Simulation summary

We ran LDA on CrS2 [Fd-3m] (R-3m before relaxation) and found that its theoretical band gap is 0.00 eV. When ordered Sn0.5Ge0.5Te [Cm] ((100)-plane biaxial strain: -1.5%, cell clamped out of plane) is calculated with LDA (remark: doubtful), the shortest distance from Te to its first shell of neighbours is 2.832 Å. When Ga2Tl2SeTe3 [Cmcm] is calculated with PET-OMAD-S (machine-learned potential), the transverse speed of sound in a polycrystal is 1.442 km/s and the elastic Debye temperature is 156.1 K. We ran PBE+D3(BJ) on Ga2ZnSe4 [Aem2] and found that its energy of formation is -0.61 eV per atom. When ilmenite-type SnCaO3 is calculated with GGA-PBEsol, the volume is 13.3 Å³ per atom. Experimentally, SnCaO3 (R-3) has a volume of 13.29 Å³/atom (diffraction). We ran PBE+U on MnPdLiF6 [P4_2nm] and found that its energy of formation is -2.42 eV per atom. We ran SevenNet-0 (machine-learned potential) on BiHo [Fm-3m] (+4.5% shear, axes [110] and [001]) and found that its energy relative to the unstrained cell is 1.661 meV/atom and its shear stress is 0.406 GPa. When Mg2PbSeTe2 [Imm2] is calculated with HSE06@PBE, the theoretical band gap is 1.82 eV. We ran PW91 on Ru3Co2Ni [P-3m1] (on the lattice of Fe3Co2Ni) and found that its density of states within about 0.2 eV of the Fermi level is 1.237 states/eV per atom, its spin polarisation near the Fermi level is -4.75 % and its largest spin moment on one atom is 0.899 μB. When Co2NI [P-4m2] is calculated with GGA-PBEsol, the lowest optical phonon at the zone centre (negative if imaginary) is 70.71 cm⁻¹. When fcc Sn is calculated with r²SCAN, the density of states within about 0.2 eV of the Fermi level is 0.504 states/eV per atom, the mean Fermi velocity is 15.85 10⁵ m/s and the energy relative to the diamond structure is 241.8 meV/atom. When ordered Nb0.5Ta0.5Co3 [P4/mmm] is calculated with LDA, the energy of formation is -0.31 eV per atom.